{"compound": "monoclinic In6Ga2Se5S3", "space_group": "Pm, monoclinic", "system": "bromine replacing selenium (site 1 of 5), 20% Br", "method": "AM05", "computed widest gap near the Fermi level [eV]": 0.402, "computed gap between filled and empty levels [eV]": 0.000}
{"compound": "rhombohedral Sc2GaAlS6", "space_group": "R3, rhombohedral", "system": "neutral vacant sulfur site (site 2 of 2), 30-atom cell, from the pure elements", "method": "DFT (PBEsol)", "formation energy [eV]": 2.3}
{"compound": "trigonal InAlPAs", "space_group": "P3m1, trigonal", "system": "silicon replacing arsenic, 1 in 9", "method": "DFT-LDA", "remark": "doubtful: it includes the strain energy of another functional's geometry", "substitution energy [eV]": 1.4}
{"compound": "monoclinic CoNiGeSi", "space_group": "P2_1/m, monoclinic", "method": "DFT (PBE)", "lattice constant a [Å]": 5.248, "lattice constant b [Å]": 3.277, "lattice constant c [Å]": 5.947, "density [g/cm³]": 7.090, "mean distance to the nearest neighbour [Å]": 2.305, "β of the conventional cell [°]": 90.44}
{"compound": "trigonal MoVSTe3", "space_group": "P3m1, trigonal", "method": "PBE+D3(BJ)", "lattice constant a [Å]": 3.414, "lattice constant c [Å]": 13.05}
{"compound": "rhombohedral Li3InGa", "space_group": "R3m, rhombohedral", "system": "(11-20) face, 11.5 Å film", "method": "DFT (PBE)", "mean distance to the nearest neighbour [Å]": 2.750, "distance between the film's outermost nuclei [Å]": 9.966, "shortest distance between two atoms [Å]": 2.694}
{"compound": "trigonal Ga4SeS3", "space_group": "P3m1, trigonal", "method": "r2SCANh", "computed widest gap near the Fermi level [eV]": 2.237, "computed gap between filled and empty levels [eV]": 2.237}
{"compound": "tetragonal AlInGa2P4", "space_group": "I-42m, tetragonal", "method": "DFT (PBEsol)", "highest zone-centre vibration of the computed cell [cm⁻¹]": 444.9, "energy of mixing from InGaP2 and AlGaP2 in the P-4m2 structure [meV/atom]": -1.852}
{"compound": "cubic ScN", "system": "(0 0 1) face, 4.5 Å film", "method": "DFT (PBE)", "electron affinity [eV]": 2.9}
{"compound": "tetragonal LaFeSi", "space_group": "P4/nmm, tetragonal", "system": "neutral lanthanum self-interstitial, 24-atom cell, from the pure elements", "method": "DFT (PBEsol)", "remark": "doubtful", "formation energy [eV]": 2.5}
{"compound": "1T-SnSSe", "method": "HSE06@PBE", "computed band gap [eV]": 1.4, "experiment": "SnSSe (alloy, P-3m1): band gap 1.59 eV (nanostructure, diffuse reflectance)"}
{"compound": "monoclinic AgS", "space_group": "C2/c, monoclinic", "system": "(0 1 0) face, 8.5 Å film", "method": "PET-MAD-S 1.6 (machine-learned potential)", "surface energy [J/m²]": 0.9}
{"compound": "SnSe2", "system": "sheet", "method": "hybrid DFT (HSE06)", "ionization potential [eV]": 6.5}
{"compound": "zinc-blende CuCl", "space_group": "F-43m, cubic", "method": "HSE03", "computed band gap [eV]": 2.1, "experiment": "band gap 3.4 eV (0 K)"}
{"compound": "orthorhombic CoNiCu", "space_group": "Imm2, orthorhombic", "system": "(1 1 0) face, 10.1 Å film", "method": "DFT (PBEsol)", "density of states within about 0.2 eV of the Fermi level [states/eV per atom]": 1.132, "spin polarisation near the Fermi level [%]": -73.78, "largest spin moment on one atom [μB]": 1.749}
{"compound": "WMo", "space_group": "P4/mmm", "system": "neutral Mo vacancy, under +0.75% of biaxial strain in the (001) plane, 32-atom cell", "method": "DFT-LDA", "density of states within about 0.4 eV of the Fermi level [states/eV per atom]": 0.543}